compound & space group & case & functional & remark & result & observed \\
\hline
tetragonal HfO2 (hafnium dioxide) & P4_2/nmc, tetragonal & +1.6% uniaxial strain along [100], other dimensions held & MACE-MPA-0 (machine-learned potential) & - & E(ε) − E(0) 3.033 meV per atom; longitudinal stress in uniaxial tension (+) or compression (−) 5.282 GPa & - \\
orthorhombic RuCo3Si8 & Cmmm, orthorhombic & - & PBE & - & length of lattice vector a 7.617 Å; unit cell dimension b 11.11 Å; lattice constant c 3.799 Å; ρ 5.191 g/cm3; mean nearest-neighbour distance 2.325 Å; d_min(Co–first shell) 2.286 Å & - \\
Cu (copper) & - & +1.5% biaxial strain in the (110) plane & EAM (force field) & - & average volume per atom 12 Å^3/atom & unstrained Cu (Fm-3m): volume 11.81 Å³/atom (diffraction) \\
rhombohedral Zn3InGaO6 & R3m, rhombohedral & - & r2SCAN+D3(BJ) & - & formation enthalpy -1.8 eV atom⁻¹ & - \\
orthorhombic ZrTiNb2Si4 & Pmm2, orthorhombic & - & LDA & doubtful: it includes the strain energy of another functional's geometry & formation enthalpy -0.5 eV atom⁻¹ & - \\
Sn2ZrTiO6 & R3m & - & PBE & doubtful: it includes the strain energy of another functional's geometry & formation enthalpy -2.4 eV atom⁻¹ & - \\
CdI2 (cadmium(II) iodide) & - & sheet & PBEsol & - & E_vac − E_VBM 6.3 eV & - \\
trigonal PtCuAl3 & P3m1, trigonal & - & PBEsol & - & ρ 7.347 g/cm3; mean nearest-neighbour distance 2.478 Å; length of lattice vector a 4.198 Å; lattice constant c 5.029 Å; mean distance between the platinum site and the 11 closest atoms 2.646 Å & - \\
rhombohedral GaFeO3 & R-3, rhombohedral & - & PBEsol & doubtful & computed Eg^dir 0.752 eV & GaFeO3 (rhombohedral, R3c): band gap 2.26 eV (film, nanostructure, UV-vis absorption) \\
monoclinic SnSi4C2Ge3 & Cm, monoclinic & +2% biaxial strain in the (001) plane & PBEsol & - & average volume per atom 18 Å^3/atom & - \\
orthorhombic Ti2TaMo3 & Cmmm, orthorhombic & -1% biaxial strain in the (001) plane & EAM (force field) & - & E(ε) − E(0) 3.715 meV per atom; ⟨σ∥⟩ (tension positive) -3.665 GPa & - \\
orthorhombic VMn2O6 & Cmce, orthorhombic & - & r2SCAN & - & largest atomic spin magnetic moment 3.710 μ_B & - \\
Pb2F2ClBr & P4mm & +3% uniaxial strain along [100] & PBE & - & hole effective mass (harmonic mean over directions) 1.251 m0; E(ε) − E(0) 2.591 meV per atom; longitudinal stress in uniaxial tension (+) or compression (−) 1.235 GPa & - \\
Ba2ZrTiO6 & Pmm2 & at 9 GPa & PBEsol & - & length of lattice vector a 4.039 Å; unit cell dimension b 7.993 Å; lattice constant c 4.068 Å; ρ 6.446 g/cm3; mean nearest-neighbour distance 2.117 Å; d_min(Ba–first shell) 2.778 Å & - \\
rhombohedral Bi2Te3 (bismuth(III) telluride) & R-3m, rhombohedral & - & HSE06 & - & computed Eg^dir 0.575 eV & smallest direct gap 0.18 eV \\
monoclinic Zr2NiZnAl2 & C2/m, monoclinic & -2% biaxial strain in the (001) plane & PET-OMAD-S (machine-learned potential) & - & average volume per atom 16 Å^3/atom & - \\
orthorhombic LuGaYN3 & Imm2, orthorhombic & at 6 GPa & PBE & - & hole effective mass (harmonic mean over directions) 0.472 m0 & - \\
monoclinic Cs3RbFe2O5 & C2/c, monoclinic & - & PBE+U & - & average volume per atom 23 Å^3/atom & - \\
monoclinic V4Nb2N3 & C2/m, monoclinic & - & PBE & - & average volume per atom 12 Å^3/atom & - \\
InGa5Te6 & - & sheet & PBE0@PBE & - & computed Eg 2.7 eV & - \\
orthorhombic Fe3Ir4In & Pmmm, orthorhombic & - & PBEsol & - & D(EF) 1.073 states/eV per atom; spin polarization P close to the Fermi level -50.71 %; largest atomic spin magnetic moment 3.065 μ_B & - \\
tetragonal K2NiF4 (potassium tetrafluoronickelate) & I4/mmm, tetragonal & -1.2% biaxial strain in the (001) plane & PBEsol & - & magnetic moment per atom 0.3 Bohr magnetons per atom & - \\
monoclinic ordered CoGe0.5Si0.5 & P2_1, monoclinic & -1.5% uniaxial strain along [100] & r2SCAN & - & computed Eg 0.0 eV & - \\
hexagonal MnBi (manganese bismuthide) & P6_3/mmc, hexagonal & at 3 GPa & PBEsol & - & (V − V0)/V0 -4.232 % & - \\